formula & symmetry & experiment & functional & cell volume per atom [Å³/atom] \\
\hline
Y2MnAl3 & R-3m, rhombohedral & - & DFT (r2SCAN) & 20.1 \\
SeI3 & C2/m & - & optB86b-vdW & 39.7 \\
Ti8AlC4 & I4/m, tetragonal & - & DFT (r2SCAN) & 13.4 \\
Rb2Se2 & P-62m, hexagonal & - & DFT (r2SCAN) & 39.4 \\
C15 LaRu2 & - & volume 19.05 Å³/atom (diffraction) & DFT (r2SCAN) & 18.9 \\
RbSrBr3 & Cmcm, orthorhombic & - & r2SCAN+rVV10 & 36.0 \\
ordered Sr0.5Ca0.5F2 & Cmc21, orthorhombic & - & DFT (r2SCAN) & 16.1 \\
Sn5Se7 & C2/m & - & r2SCAN+rVV10 & 26.8 \\